Calculated properties

Compound & Space group & System & Method & Remark & Result & lab value \\
\hline
HfZrTi2S8 & C2/m & - & r²SCAN & - & average nearest-neighbor distance at the 6-coordinate Ti site 2.446 Å & - \\
PbCuO2 & P4/nmm & -1.6% biaxial strain in the (001) plane & rev-vdW-DF2 & - & strain component in the direction normal to (001) 1.635 % & - \\
MgHf2O5 & Cmcm & under 2.5 GPa pressure & PBEsol & - & calculated lowest direct bandgap 4.886 eV & - \\
MoSeTe & P-6m2 & - & LDA & - & calculated electronic band gap 0.60 eV & - \\
GaAlAsSb & Pmm2 & - & PBEsol & - & θ_D from elastic constants 302.2 K & - \\
Pt & Fm-3m & at 16 GPa & rev-vdW-DF2 & - & cell volume per atom 14.7 A^3/atom & Pt (Fm-3m) at ambient pressure: volume 15.08 Å³/atom (diffraction) \\
zinc-blende InN & - & - & HSE06 & - & calculated electronic band gap 0.19 eV & band gap 0.61 eV (zincblende, direct) \\
NaCrSe2 & R-3m & +3% shear strain between [0001] and [1-100] & SCAN & - & highest spin magnetic moment among all atomic sites 3.068 μ_B & unstrained NaCrSe2 (R-3m): ordered moment 2.36 μB (for Cr, powder neutron diffraction) \\
Sn2GeSeTe2 & P-3m1 & - & PET-OMat-S (machine-learned potential) & - & ΔE_f -0.27 eV atom⁻¹ & - \\
B1 YN & - & uniaxial strain ε = +0.8% along [110] & PET-OMat-S+D3(BJ) (machine-learned potential) & - & cell volume per atom 14.5 A^3/atom & unstrained YN (Fm-3m): volume 14.50 Å³/atom (diffraction) \\
1T-HfSe2 & P-3m1 & - & rev-vdW-DF2 & - & calculated electronic band gap 0.46 eV & band gap 1.13 eV (n-type) \\
BN & Fmm2 & - & rev-vdW-DF2 & - & ΔE (vs. R3m phase) 2.42 meV per atom & - \\
trigonal Te & - & -2.25% strain along [11-20], no Poisson relaxation & r²SCAN & - & strain energy 1.389 meV per atom; applied uniaxial stress (σ > 0 for tension) -0.550 GPa & - \\
MnGa2Se4 & I-42m & - & r²SCAN & doubtful: it includes the strain energy of another functional's geometry & ΔE_f -0.77 eV atom⁻¹ & - \\
hexagonal CrTe & - & +1% equibiaxial strain in (0001) & PBE & not the ground state & a-axis lattice constant 4.188 Å; unit-cell parameter c 5.926 Å; volumetric mass density 6.625 g/cm³; mean nearest-neighbor separation 2.836 Å; minimum first-shell coordination distance d_min of Cr 2.836 Å; maximum distance from Cr to its first-shell neighbors 2.963 Å & unstrained CrTe (NiAs type, P63/mmc): a = 3.998, c = 6.254 Å \\
Ti5C2N3 & R-3m & +2% biaxial strain in the (0001) plane, other dimensions held & PBEsol & - & density of states N(E) averaged over approximately E_F ± 0.2 eV 0.303 states/eV per atom; strain energy 15.71 meV per atom; mean in-plane normal stress in the tension-positive convention 12.92 GPa & - \\